DFT results

Crystal & Space group & Case & observed & Theory & Remark & Result \\
\hline
wurtzite indium mononitride & - & (20-21)-oriented surface & - & r2SCAN & - & surface energy σ 1.7 J/m² \\
carborundum & P-3m1, No. 164 & - & SiC (27-layer polytype, R3m): volume 10.34 Å³/atom (diffraction) & r²SCAN+rVV10 & - & volume per atom 10 A^3/atom \\
Ta14Nb8HgBi4 & P4/mmm & - & - & r2SCAN & - & ΔE_f 0.0 eV atom⁻¹ \\
Zr3GeN & Cmcm, No. 63 & (1 3 1)-oriented surface & - & r2SCAN & - & surface energy σ 1.9 J/m² \\
graţianite (Bi2MnS4) & - & - & - & r²SCAN+rVV10 & - & net magnetic moment μ 0.0 μB/atom \\
InSb3O6(PO4)2 & R-3m, No. 166 & - & - & DD-RSH-CAM with spin-orbit coupling & - & calculated E_g^dir − E_g (DD-RSH-CAM) 0.00 eV \\
Mg7Hg7ZnTcSe8S8 & Pm, No. 6 & - & - & r²SCAN+rVV10 & - & density 5.39 g/cc; E_coh 3.05 eV atom⁻¹ \\
La4Si2AsO8Cl & P2_1/m, No. 11 & - & - & r²SCAN+rVV10 & - & volume per atom 16 A^3/atom \\
BaRh2P4 & Fddd & (001) surface & - & r2SCAN & - & WF 2.7 eV \\
Ca3C3Se & P-6m2, No. 187 & (10-10)-oriented surface & - & r2SCAN & may be polar & surface energy σ 0.9 J/m² \\
Li2Au3 & P4132 & - & - & r2SCAN & - & ΔE_f -0.4 eV atom⁻¹ \\
NbSbO5 & Cc, No. 9 & - & - & HSE06 & - & calculated direct band gap 4.18 eV \\
CdIn2Te4 & P-42m & - & - & r²SCAN+rVV10 & - & Wulff-averaged surface energy 0.49 J/m²; Wulff area ratio A_{hkl}/A_total for the dominant form 32 %; flatness of the crystal's equilibrium form 1.19; elongation of the Wulff shape 1; sphericity of the Wulff shape 0.94; formation energy ΔE_f for a 5 nm crystallite -0.333 eV atom⁻¹ \\
GaZrSe & P4/nmm, No. 129 & - & - & r2SCAN & - & volume per atom 19 A^3/atom \\
CaYGa2As3 & P3m1 & - & - & r²SCAN+rVV10 & - & volume per atom 23 A^3/atom \\
skutterudite-type FeAs3 & - & - & - & r2SCAN & - & net magnetic moment μ 0.0 μB/atom \\